DFT results

InBiSi$_2$O$_7$ (C2)
functional: hybrid DFT (HSE06)
calculated direct band gap: 4.802 eV
median of the optical transition energies: 11.02 eV

YSbCu2Te4 (P2/m)
functional: hybrid DFT (HSE06)
calculated direct band gap: 1.653 eV
median of the optical transition energies: 3.464 eV

BeZnSeTe (Pmm2), -3% biaxial strain in the (010) plane, other dimensions held
functional: GW (G0W0@HSE06)
calculated direct band gap: 2.506 eV

Mg2ZnBN3 (P63/mmc), -0.75% biaxial strain in the (0001) plane
functional: GLLB-SC
calculated direct band gap: 2.198 eV

MgCd3Zn2Se6 (Cm), -1.5% biaxial strain in the (001) plane, other dimensions held
functional: hybrid DFT (HSE06)
calculated direct band gap: 2.045 eV

UCdO$_4$ (Cmmm), +1.6% [001] uniaxial strain
functional: DFT (r2SCAN)
calculated direct band gap: 2.289 eV

NaLiSc2S4 (P3m1), at 8 GPa
functional: GW (G0W0@r²SCAN)
calculated direct band gap: 3.921 eV

C$_{12}$H$_{12}$Cl$_4$N$_2$Pd (P$\bar{1}$)
functional: HISS
calculated direct band gap: 2.935 eV

Sr2Y2O5 (P4/mmm)
functional: DD-RSH-CAM
calculated direct band gap: 5.140 eV
median of the optical transition energies: 10.81 eV

CdAl$_4$Se$_7$ (C2/c)
functional: rMS-RPBEl
calculated direct band gap: 1.342 eV

TiMnIrSn (F$\bar{4}$3m)
functional: BLYP
calculated direct band gap: 0.205 eV

TiSnPtSe$_6$ (R3)
functional: HSE06+D3(BJ)
calculated direct band gap: 1.177 eV

Lu$_2$Sc$_3$Ga$_2$N$_7$ (I4mm)
functional: MS0
calculated direct band gap: 0.362 eV

Sc$_2$CF$_2$ (P$\bar{3}$m1)
functional: LDA+SOC
calculated direct band gap: 1.303 eV

Hf2TiSSe5 (P3m1), +1.5% biaxial strain in the (0001) plane, other dimensions held
functional: HSE06+D3
calculated direct band gap: 0.915 eV
E$_{strain}$: 5.192 meV atom⁻¹
mean biaxial stress (tension positive): 2.222 GPa

Sn$_2$ZnCdTe$_4$ (P3m1)
functional: hybrid DFT (HSE06)
calculated direct band gap: 0.620 eV

Rb$_3$KCd$_2$Pb$_2$ (Pm)
functional: DFT (PBEsol)
remark: doubtful: the gap is so narrow that the bands may be crossed or inverted
calculated direct band gap: 0.326 eV

Ca2ScTaO6 (P4/mmm)
functional: hybrid DFT (HSE06)
calculated direct band gap: 3.389 eV

foordite tin niobate, -3.6% [100] uniaxial strain
functional: hybrid DFT (HSE06)
calculated direct band gap: 2.575 eV

beryllium sulphide (P$\bar{3}$m1)
functional: M06-SX
calculated direct band gap: 6.163 eV
directional harmonic mean hole mass ⟨1/m$_h$*⟩⁻¹: 0.795 mₑ

aluminum antimonide
functional: B3LYP
calculated direct band gap: 2.743 eV
lab value: smallest direct gap 2.3 eV

Zn2GeO4 (R-3)
functional: DFT (PBEsol)
calculated direct band gap: 2.058 eV
lab value: band gap 4.68 eV

antifluorite dimagnesium carbide, under uniaxial strain of +2% in the [111] direction, other dimensions fixed
functional: GLLB-SC
calculated direct band gap: 2.332 eV

SrLiSb (P6$_3$/mmc)
functional: r²SCAN0
calculated direct band gap: 2.724 eV

ScZrTaO6 (P42nm)
functional: DD-RSH-CAM
calculated direct band gap: 5.987 eV

BaLa$_2$O$_4$ (Cmcm), -0.75% [100] uniaxial strain
functional: hybrid DFT (HSE06)
calculated direct band gap: 3.925 eV

C$_5$H$_3$At$_2$N (Fmm2)
functional: r²SCAN+rVV10
calculated direct band gap: 3.204 eV

InGaO$_3$ (Cmc2$_1$), (010) biaxial strain, ε$_∥$ = +2%, ε$_⊥$ = 0
functional: rev-vdW-DF2
calculated direct band gap: 1.319 eV
lab value: unstrained InGaO3 (β-Ga2O3 type, C2/m): band gap 3.3 eV (approximate)

HfMo$_2$Se$_2$Te$_4$ (P3m1)
functional: DFT (LDA)
remark: doubtful: the gap is so narrow that the bands may be crossed or inverted
calculated direct band gap: 0.670 eV

GaAlSe$_3$ (Cmc2$_1$)
functional: HSE06+D3(BJ)
calculated direct band gap: 1.819 eV

ScSiS$_3$ (P$\bar{3}$1m)
functional: SCAN+rVV10
calculated direct band gap: 1.369 eV

CGa$_4$I$_6$O (R3m), P = 1 GPa
functional: HSE06+D3
calculated direct band gap: 2.284 eV